First-principles data

pyrite-type rhodium dioxide was studied in r2SCAN, where its ΔHf equals -0.90 eV per atom. In experiments on RhO2 (P42/mnm), the formation enthalpy is -0.846 eV per atom (extrapolated from measurements at 850 to 1,050 K, at 298 K, from a solid-state electrochemical cell's emf). Within r2SCAN, Ni5AuTe8 (No. 216) is found to have a calculated Eg of 0.00 eV.